{"formula": "AmTe", "sg": "Fm-3m", "xc": "r2SCAN", "enthalpy of formation [eV/atom]": -1.7}
{"formula": "La2AlP3", "sg": "Pnma", "xc": "r2SCAN", "enthalpy of formation [eV/atom]": -1.4}
{"formula": "ZrMoN2", "sg": "P63/mmc", "xc": "r2SCAN", "enthalpy of formation [eV/atom]": -0.9}
{"formula": "cristobalite-like GeSe2", "sg": "I-42d", "case": "(110) surface", "xc": "r²SCAN+rVV10", "E_vac − E_VBM [eV]": 6.0}
{"formula": "LiPr2TaO6", "sg": "P2_1/c", "xc": "HSE06", "remark": "4f levels left out", "calculated band gap Eg [eV]": 5.5}
{"formula": "Yb2NiCdSn2", "sg": "Pmc2_1", "case": "(011) facet", "xc": "r2SCAN", "r²SCAN adsorption energy E_ads of molecularly adsorbed NH3 [eV]": -1.00}
{"formula": "Ir2PtSn3", "sg": "P6_3/mcm", "xc": "r2SCAN", "net magnetic moment μ [Bohr magnetons per atom]": 0.0}
{"formula": "Ra3GaN3", "sg": "P6_3/m", "xc": "r2SCAN", "calculated density [g cm⁻³]": 7.42, "E_hull (compound itself excluded from the hull) [meV/atom]": -15, "cohesive energy (E_coh) [eV/atom]": 3.61, "N(EF) [per eV per atom]": 0.01}
{"formula": "Ag2WSe4", "sg": "I-42m", "xc": "r²SCANh", "calculated band gap Eg [eV]": 1.7}
{"formula": "YZr3N5", "sg": "Cm", "case": "He interstitial", "xc": "r2SCAN", "remark": "in a cell of 18 atoms", "binding energy for single-He insertion [eV]": -0.61, "ΔV on adding one He atom [Å3]": 1.6}
{"formula": "SiO2 (silicon dioxide)", "sg": "I-42d", "xc": "r²SCAN+rVV10", "enthalpy of formation [eV/atom]": -3.0, "measured": "SiO2 (phase not stated): formation enthalpy -217.7 kcal/mol (298 K, crystalline)"}
{"formula": "Nb4V6Pt5B18", "sg": "P-3m1", "xc": "r2SCAN", "compression modulus [GPa]": 274}
{"formula": "Ir5Si4", "sg": "R-3m", "xc": "r2SCAN", "remark": "the magnetic order is undecided", "site magnetic moment (max.) [Bohr magnetons]": 0.07, "spontaneous magnetization [T]": 0.03, "spin polarization ratio at the Fermi energy (absolute value) [%]": 32, "energy gain of the FM state over the most stable alternative spin configuration [meV per magnetic atom]": 0.0}
{"formula": "CuGeAsTe", "sg": "C2/m", "xc": "r²SCAN+rVV10", "enthalpy of formation [eV/atom]": 0.0}
{"formula": "Zr3Bi2N2", "sg": "P-3m1", "xc": "r2SCAN", "enthalpy of formation [eV/atom]": -1.2}
{"formula": "Tl3InO6", "sg": "R-3", "xc": "HSE06", "net magnetic moment μ [Bohr magnetons per atom]": 0.0}
{"formula": "MnAuB", "sg": "Cmcm", "xc": "r2SCAN", "calculated density [g cm⁻³]": 12.01, "E_hull (compound itself excluded from the hull) [meV/atom]": 102, "cohesive energy (E_coh) [eV/atom]": 4.50, "N(EF) [per eV per atom]": 0.24}
{"formula": "beta-HfB2O5", "case": "Cu interstitial", "xc": "the study of a defect (r²SCAN, against HSE06's band edges)", "mid-gap defect formation energy in the most favourable chemical-potential limit [eV]": 1.99, "copper interstitial defect formation energy relative to the pure element, with the Fermi level at midgap [eV]": 1.99}
{"formula": "Mg7Be15Ga2Te24", "sg": "P1", "xc": "HSEsol", "volume per atom [Å3/atom]": 25}
{"formula": "MoO3", "sg": "Cc", "xc": "HSE06", "calculated min. direct gap [eV]": 4.02, "measured": "MoO3 (orthorhombic alpha-MoO3, Pnma): smallest direct gap 3.2 eV (nanostructure, diffuse reflectance spectroscopy)"}
{"formula": "YPd4AgHg", "sg": "I-4m2", "xc": "r2SCAN", "calculated density [g cm⁻³]": 10.82, "E_hull (compound itself excluded from the hull) [meV/atom]": 117, "cohesive energy (E_coh) [eV/atom]": 3.86, "N(EF) [per eV per atom]": 0.39}
{"formula": "BeAlB3O7", "sg": "C222_1", "case": "(311) facet", "xc": "r2SCAN", "surface energy σ [J/m²]": 1.3}
{"formula": "Zn3V2O8", "sg": "P4332", "xc": "r2SCAN", "calculated min. direct gap [eV]": 3.08, "measured": "Zn3V2O8 (Cmce): band gap 2.96 eV (powder, UV-vis absorption edge with integrating sphere)"}
{"formula": "Pb17BiTi6O36", "sg": "Cm", "xc": "r²SCAN+rVV10", "calculated density [g cm⁻³]": 8.32, "E_hull (compound itself excluded from the hull) [meV/atom]": 120, "cohesive energy (E_coh) [eV/atom]": 4.89}
{"formula": "Sr(NO3)2 (strontium dinitrate)", "sg": "Pa-3", "xc": "r2SCAN", "calculated density [g cm⁻³]": 3.00, "E_hull (compound itself excluded from the hull) [meV/atom]": -354, "cohesive energy (E_coh) [eV/atom]": 4.33, "measured": "density 2.99 g/cm³ (288 to 298 K)"}
{"formula": "Sm2Ge2O7 (samarium digermanate)", "sg": "Pnma", "xc": "HSE06", "remark": "4f levels left out", "calculated band gap Eg [eV]": 5.7}
{"formula": "In3AsSe3", "sg": "Pmm2", "xc": "r²SCAN+rVV10", "net magnetic moment μ [Bohr magnetons per atom]": 0.0}
{"formula": "La4Ta11VO36", "sg": "P1", "xc": "r2SCAN", "net magnetic moment μ [Bohr magnetons per atom]": 0.0}
{"formula": "MgTiN2", "sg": "I4_1/amd", "xc": "vdW-DF-cx", "calculated band gap Eg [eV]": 0.0}
{"formula": "RbBaTaO4", "sg": "P4/nmm", "xc": "r²SCAN+rVV10", "calculated density [g cm⁻³]": 6.90, "E_hull (compound itself excluded from the hull) [meV/atom]": -8, "cohesive energy (E_coh) [eV/atom]": 6.27}
{"formula": "InAlN2", "sg": "Pna21", "case": "neutral N vacancy, N-rich", "xc": "r2SCAN", "defect formation enthalpy ΔHf [eV]": 3.0}
{"formula": "Sr3CuO2(O2)2", "sg": "P2_1/c", "xc": "r²SCAN+U", "site magnetic moment (max.) [Bohr magnetons]": 0.57, "spontaneous magnetization [T]": 0.00, "energy gain of the FM state over the most stable alternative spin configuration [meV per magnetic atom]": -155}